Task: estimate the PET-OMAD-S (machine-learned potential) result for ordered W<sub>0.25</sub>Mo<sub>0.75</sub> in Cmmm (remark: without LO-TO splitting).
Answer: top zone-centre optical mode 251 1/cm

Task: estimate the GFN1-xTB (tight binding) result for hcp Ir (at 5 GPa) (remark: without LO-TO splitting).
Answer: top zone-centre optical mode 115 1/cm

Q: What does PET-MAD-S 1.6+D3(BJ) (machine-learned potential) give for InS in C2/m (remark: without LO-TO splitting)?
A: The top zone-centre optical mode is 305 1/cm.
In the lab, InS (Pnnm) shows a highest zone-centre phonon of 317.6 cm⁻¹ (single crystal, 300 K, Raman scattering).

Task: estimate the DFT (PBE) result for a 2D sheet of NbSe<sub>2</sub> (remark: without LO-TO splitting).
Answer: top zone-centre optical mode 285 1/cm

Q: What does GFN1-xTB (tight binding) give for GeSi2 in P-3m1 (-1.2% uniaxial strain along [1-100]) (remark: without LO-TO splitting)?
A: The top zone-centre optical mode is 444 1/cm.

Task: estimate the DFT-LDA result for L12 Al<sub>3</sub>Sc (+1.5% biaxial strain in the (001) plane) (remark: without LO-TO splitting).
Answer: top zone-centre optical mode 337 1/cm

Task: estimate the DFT (PBEsol) result for 4H-Au in P63/mmc (remark: without LO-TO splitting).
Answer: top zone-centre optical mode 148 1/cm

Q: What does DFT (PBE) give for O<sub>5</sub>SeSn in Pnma (remark: without LO-TO splitting)?
A: The top zone-centre optical mode is 960 1/cm.

Task: estimate the MACE-MPA-0 (machine-learned potential) result for GeNi<sub>3</sub>PdSi<sub>3</sub> in Pm (remark: without LO-TO splitting).
Answer: top zone-centre optical mode 372 1/cm

Task: estimate the DFT (PBE) result for ScYO3 in P3m1 (remark: without LO-TO splitting).
Answer: top zone-centre optical mode 543 1/cm

Task: estimate the r2SCAN meta-GGA result for Ga<sub>6</sub>La in Pm-3m (remark: without LO-TO splitting).
Answer: top zone-centre optical mode 401 1/cm

Q: What does PBE+D3(BJ) give for AuCl<sub>4</sub>Sc in C2/m (at 3 GPa) (remark: without LO-TO splitting)?
A: The top zone-centre optical mode is 322 1/cm.

Task: estimate the PET-OMat-S (machine-learned potential) result for O<sub>6</sub>SbSn<sub>2</sub>V in Pmm2 (remark: without LO-TO splitting).
Answer: top zone-centre optical mode 843 1/cm

Task: estimate the DFT (PBEsol) result for ordered Cd<sub>0.25</sub>Zn<sub>0.75</sub>S<sub>0.75</sub>Se<sub>0.25</sub> in R3m (remark: without LO-TO splitting).
Answer: top zone-centre optical mode 307 1/cm

Q: What does GFN1-xTB (tight binding) give for MoNbS<sub>8</sub>W<sub>2</sub> in P-6m2 (remark: doubtful: it relaxed to a cell whose proportions differ from the given one's by over 8%; without LO-TO splitting)?
A: The top zone-centre optical mode is 441 1/cm.

Q: What does MACE-MPA-0 (machine-learned potential) give for YAlSi2O7 in C2 (remark: without LO-TO splitting)?
A: The top zone-centre optical mode is 950 1/cm.